Computed values

With GGA-PBEsol, we obtain for Y2InN3 [P-3m1] a mean electron mass of 0.41 electron masses.

Calculations on PbMgSSe [P4/mmm] with GGA-PBEsol yield an energy of formation of -0.82 eV per atom.

Measurements on unstrained WP2 (Cmc21) find a volume of 14.64 Å³/atom (diffraction). With CHGNet 0.3.0 (machine-learned potential), we obtain for WP2 [Cmc21] (+1% biaxial strain in the (100) plane) a volume of 15.1 Å³ per atom.

With GGA-PBE, we obtain for a 2D sheet of ScBCO (remark: doubtful) an ionization potential of 4.80 eV.

Calculations on HfGe2SiO8 [Pmmm] with GGA-PBEsol yield a volume of 9.9 Å³ per atom.

Calculations on W3MoSe4Te4 [P3m1] (-3% biaxial strain in the (0001) plane) with rev-vdW-DF2 yield a volume of 22.0 Å³ per atom.

With GGA-PBEsol, we obtain for IrSbS [Pca2_1] a lowest optical phonon at the zone centre (negative if imaginary) of 106.8 cm⁻¹ and a mean electronic relative permittivity of 16.27.

Calculations on RbAlO2 [Fd-3m] (biaxial ε∥ = +3%, (110) plane) with GGA-PBE yield a mean in-plane stress, positive in tension of 5.192 GPa.

Calculations on In2ScBN4 [Cm] with GGA-PBEsol yield a lowest optical phonon at the zone centre (negative if imaginary) of -490.8 cm⁻¹.

In the lab, unstrained BiOI (P4/nmm) shows a smallest direct gap of 1.94 eV (298 K, optical absorption). Calculations on tetragonal BiOI [P4/nmm] (+1.6% biaxial strain in the (001) plane, other dimensions held) with PBE+D3(BJ) yield a calculated smallest direct gap of 1.691 eV.

With GGA-PBEsol, we obtain for ordered In0.5Al0.5Bi [Amm2] a density of states within about 0.2 eV of the Fermi level of 0.361 states/eV per atom, a mean Fermi velocity of 9.644 10⁵ m/s, a shear modulus (Hill average) of 24.82 GPa, a Young's modulus (Hill average) of 64.21 GPa, a Poisson's ratio (Hill average) of 0.293 and a longitudinal speed of sound in a polycrystal of 3.153 km/s.

Experimentally, Nb2O5 (C2/m) has a volume of 14.64 Å³/atom (diffraction). With MACE-MPA-0+D3(BJ) (machine-learned potential), we obtain for R-Nb2O5 [C2/m] a volume of 14.5 Å³ per atom.

With r²SCAN, we obtain for YInAl2N4 [Cm] (on the lattice of YInGa2N4) a calculated smallest direct gap of 2.051 eV.

Calculations on MgZn5O6 [P3m1] (+3% uniaxial strain along [1-100], other dimensions held) with rigid-ion Morse (force field) yield an energy relative to the unstrained cell of 6.564 meV/atom and a uniaxial stress, positive in tension of 5.909 GPa.

With r²SCAN, we obtain for Zn3BiPAs2 [P-6m2] a volume of 26.6 Å³ per atom.

With HSE, we obtain for PbY2Ta2O9 [I4/mmm] (at 4 gigapascals) a calculated band gap of 3.19 eV.

Calculations on ScTe [P6_3/mmc] with AM05 (remark: doubtful: the average over energy may be far from the value at the Fermi level itself, and can even change the other way) yield a density of states within about 0.2 eV of the Fermi level of 0.567 states/eV per atom.

With GGA-PBEsol, we obtain for PbZnTe2 [R-3m] a density of 7.931 g/cm³, a mean distance to the nearest neighbour of 2.952 Å, a lattice constant a of 4.236 Å, a lattice constant c of 21.33 Å and a mean distance from the Zn site to its 6 nearest neighbours of 2.872 Å.

With GGA-PBE, we obtain for ordered Cd0.5Mg0.25Zn0.25S0.5Se0.5 [Fmm2] (-2.4% strain along [010], no Poisson relaxation) an energy relative to the unstrained cell of 4.331 meV/atom and a uniaxial stress, positive in tension of -2.071 GPa.

Calculations on K2Ti7Mn2O19 [C2/m] with PBE+U yield a volume of 12.2 Å³ per atom.

With GGA-PBE, we obtain for Al3PAsSb [P3m1] (at 2 gigapascals) (remark: without LO-TO splitting) a top optical phonon of 420 cm⁻¹.

With GGA-PBE, we obtain for K2ClF [P4/mmm] a lowest optical phonon at the zone centre (negative if imaginary) of -73.89 cm⁻¹, a mean electronic relative permittivity of 2.108, a long-wavelength refractive index (mean over directions) of 1.452 and a birefringence (extraordinary less ordinary index) of -0.010.

When unstrained NiSi2 (Fm-3m) is measured, the volume is 13.17 Å³/atom (diffraction). Calculations on fluorite-type NiSi2 (biaxial ε∥ = -0.8%, (110) plane) with DFT-LDA yield a volume of 12.7 Å³ per atom.

With PET-OMat-S (machine-learned potential), we obtain for ordered Ta0.5Nb0.5C [Pmm2] a shear modulus (Hill average) of 101.9 GPa, a Young's modulus (Hill average) of 271.6 GPa, a Poisson's ratio (Hill average) of 0.332, a longitudinal speed of sound in a polycrystal of 6.189 km/s, a transverse speed of sound in a polycrystal of 3.103 km/s and an elastic Debye temperature of 456.7 K.

Calculations on ordered ScIn0.5Ga0.5O3 [P-3m1] (biaxial ε∥ = -2%, (0001) plane) with DFT-LDA yield an energy relative to the unstrained cell of 13.82 meV/atom and a mean in-plane stress, positive in tension of -9.609 GPa.

With rev-vdW-DF2, we obtain for GeBiSbS4 [R3m] (using the GeBiSbSe4 cell parameters) (remark: doubtful) a density of states within about 0.2 eV of the Fermi level of 0.107 states/eV per atom.

Experiment gives unstrained CuPt7 (Fm-3m) a volume of 14.77 Å³/atom (diffraction). With EAM (force field), we obtain for CuPt7 [Fm-3m] (+1% uniaxial strain along [110]) a volume of 14.5 Å³ per atom.

With GFN1-xTB (tight binding), we obtain for ordered Si1.5Ge0.5C [P3m1] (at 1 gigapascals) a density of states within about 0.4 eV of the Fermi level of 0.280 states/eV per atom.

As measured, Mg0.5Zn0.5O (alloy, P63mc) has a band gap of 4.5 eV (film). Calculations on ordered Mg0.5Zn0.5O [R3m] with TASK yield a calculated smallest direct gap of 3.225 eV.

Calculations on TiFe [Pm-3m] with PET-OMat-S (machine-learned potential) yield a bulk modulus of 183 GPa.

Calculations on ordered W0.6Mo0.4Si2 [Fmmm] (strained +3.6% in shear between [100] and [001]) with r²SCAN yield a mean distance to the nearest neighbour of 2.587 Å, a shortest distance from Si to its first shell of neighbours of 2.573 Å and a longest distance from Si to its first shell of neighbours of 2.634 Å.

With DFT-LDA, we obtain for PtCu3As2 [P-4m2] a volume of 14.2 Å³ per atom.